{"formula": "ZrTe5", "sg": "Cmcm", "case": "Pd substituting for Zr, 1 in 6", "xc": "HSE06", "calculated largest spacing between adjacent energy levels near the Fermi level [eV]": 0.201, "calculated ε(lowest unoccupied) − ε(highest occupied) [eV]": 0.201, "measured": "undoped ZrTe5 (orthorhombic Cmcm): band gap = 0.01 eV (single crystal, 2 K, magneto-optical transmission)"}
{"formula": "rhombohedral double perovskite Ba₂BiTaO₆", "case": "Ga_Ta defect, 1/4 substitution", "xc": "SOGGA", "calculated largest spacing between adjacent energy levels near the Fermi level [eV]": 1.195, "calculated ε(lowest unoccupied) − ε(highest occupied) [eV]": 0.045, "measured": "Ba2BiTaO6 (R-3): band gap = 3.2 eV (film, 40 nm, optical absorption)"}
{"formula": "Zr₃GeO₈", "sg": "I-42m, no. 121", "case": "Sr_Zr defect (8-fold site), 1/6 substitution", "xc": "HSE06", "calculated largest spacing between adjacent energy levels near the Fermi level [eV]": 4.356, "calculated ε(lowest unoccupied) − ε(highest occupied) [eV]": 0.659, "net μ_spin per cell [Bohr magnetons]": 2, "largest local spin magnetic moment μ_spin [Bohr magnetons]": 0.376}
{"formula": "Ga5AlP4Sb2", "sg": "Pmm2", "case": "Si substituting for Sb, 1 in 8", "xc": "HSE06", "calculated largest spacing between adjacent energy levels near the Fermi level [eV]": 0.807, "calculated ε(lowest unoccupied) − ε(highest occupied) [eV]": 0.000}